Computed values

compound & space group & functional & formation energy [eV per atom] & experiment \\
\hline
Ir6Sn5Bi & P31m & r²SCAN & -0.16 & - \\
ZnBe2S3 & Cmc21 & HSE06 & -1.10 & - \\
Mn2BeB7 & Pm & r²SCAN & -0.19 & - \\
Pb2MnO4 & P42/mbc & r²SCAN & -1.58 & - \\
BeSb2 & I41/amd & r²SCAN & -0.01 & - \\
orthorhombic perovskite strontium stannate & Pnma & HSE06 & -2.27 & - \\
alpha-cristobalite GeO2 & P41212 & r²SCAN & -1.75 & GeO2 (phase not stated): formation enthalpy -580 kJ/mol (298 K) \\
Pt4Ge3Sb2Te3 & P1 & r2SCAN+rVV10 & -0.49 & - \\
V3SiB6O12NI & I-4c2 & r2SCAN+U & -2.37 & - \\
Na5Ca3Pd & P-62m & r²SCAN & -0.13 & - \\
AgScOSe & P4/nmm & HSEsol & -1.96 & - \\
VIrSi & F-43m & r²SCAN & -0.74 & - \\
Zn2Sc3SbS8 & R-3m & HSE06 & -1.44 & - \\
ordered Mg0.6Hg0.1Zn0.3 & P63mc & r²SCAN & -0.09 & - \\
Bi2O3 & Fd-3m & r2SCAN+rVV10 & -1.30 & Bi2O3 (monoclinic, P21/c): formation enthalpy -574 kJ/mol (298 K) \\
GaSbTe & Pnma & rev-vdW-DF2 & -0.20 & - \\
CrKr2F10 & R-3m & r2SCAN+rVV10 & -1.17 & - \\
Mg6Be24Se25S5 & Pm & r2SCAN+rVV10 & -1.06 & - \\
ZnIrSbSeS & Pca21 & r2SCAN+rVV10 & -0.68 & - \\
Bi4Au2O9 & P-421c & r²SCAN & -0.94 & - \\
LiCrV2S4 & P3m1 & r²SCAN & -1.26 & - \\
C-type samarium oxide & - & r²SCAN & -3.73 & formation enthalpy -1827 kJ/mol (powder, 298.15 K, calorimetry) \\
Al3SiP2ON7 & Pm & r²SCAN & -1.33 & - \\
RbFeN2 & Fd-3m & r²SCAN & 0.00 & - \\